Computed values

1. monoclinic Ag$_4$HgGe$_2$S$_7$ (space group Cc): r²SCAN ε$_{inf}$ 7.19, ionic dielectric constant ε$_{ion}$ 6.22, optical refractive index 2.68, birefringence 0.136, below-gap reflectance 0.209, α$_{el}$ 51.1 Å³ per formula unit
2. rhombohedral magnesium indium gallium oxide MgInGaO$_4$ (space group R3m): HSE06 ε$_{inf}$ 3.50, optical refractive index 1.87, birefringence 0.057, below-gap reflectance 0.092, α$_{el}$ 8.81 Å³ per formula unit
3. GdBiO4 (space group C2/c): r²SCAN and PBEsol ε$_{inf}$ 6.46, ionic dielectric constant ε$_{ion}$ 13.1, optical refractive index 2.54, birefringence 0.190, below-gap reflectance 0.189, α$_{el}$ 12.6 Å³ per formula unit
4. orthorhombic BaMoOF$_4$ (space group Pbcm): r²SCAN+U and HSE06 ε$_{inf}$ 3.81, ionic dielectric constant ε$_{ion}$ 8.23, optical refractive index 1.95, birefringence 0.824, below-gap reflectance 0.104, α$_{el}$ 12.0 Å³ per formula unit
5. K2PtH6 (space group Fm-3m): r²SCAN ε$_{inf}$ 2.68, ionic dielectric constant ε$_{ion}$ 2.55, optical refractive index 1.64, birefringence 0.000, below-gap reflectance 0.058, α$_{el}$ 11.5 Å³ per formula unit
6. triclinic bismuth indium tantalum oxide BiInTa$_2$O$_8$ (space group P$\bar{1}$): r²SCAN ε$_{inf}$ 5.25, ionic dielectric constant ε$_{ion}$ 33.5, optical refractive index 2.29, birefringence 0.085, below-gap reflectance 0.154, α$_{el}$ 21.4 Å³ per formula unit
7. orthorhombic Sr$_4$SbNTe (space group Cmcm): r²SCAN and r²SCAN+rVV10 ε$_{inf}$ 6.90, ionic dielectric constant ε$_{ion}$ 12.0, optical refractive index 2.63, birefringence 0.085, below-gap reflectance 0.201, α$_{el}$ 34.3 Å³ per formula unit
8. perovskite LaScO$_3$: r²SCAN ε$_{inf}$ 4.63, ionic dielectric constant ε$_{ion}$ 25.4, optical refractive index 2.15, birefringence 0.041, below-gap reflectance 0.134, α$_{el}$ 8.71 Å³ per formula unit [lab value: LaScO3 (Pnma): refractive index 2.11 (film, ellipsometry at 400 nm)]